First-principles data

H2HgNCl in Pmma, +1% uniaxial strain along [010] / rVV10 / computed E_g (direct) 2.385 eV
rock-salt TaC in Fm-3m, +0.75% shear strain between [001] and [110] / LDA (VWN) / electronic DOS in a window of about ±0.2 eV centered on the Fermi energy 0.318 states/eV per atom / average Fermi velocity 9.331 10⁵ m/s
ThNF in R-3m / optPBE-vdW / computed band gap E_g 2.31 eV [experimental value: band gap 3.0 eV (approximate experimental value)]
YAuAgAl in F-43m / revTPSS / cell volume per atom 19.2 Å^3/atom
InB₂N₃ in P3m1 / DFT (r2SCAN) / crystallographic density D_x 5.638 g/cm³ / nearest-neighbor distance averaged over all atoms 1.620 Å / lattice parameter a 2.867 Å / unit-cell edge length c 14.77 Å / mean bond length between the B site and its 4 nearest neighbours 1.680 Å
Co₂GaGe in Fm3̄m / PET-OMat-S (machine-learned potential) (remark: without LO-TO splitting) / highest phonon wavenumber at q = 0 (without LO–TO splitting) 207 cm-1
Sr₂CaSnTe₂Se₂ in P2/m / DFT-PBEsol / electron band mass 0.36 m0
CoPt₈ in I4/mmm, (001) in-plane biaxial strain of +0.75% / DFT (LDA) / electronic DOS in a window of about ±0.2 eV centered on the Fermi energy 1.490 states/eV per atom / spin polarisation of the electronic states near the Fermi level -35.63 % / largest atomic spin magnetic moment 2.070 μ_B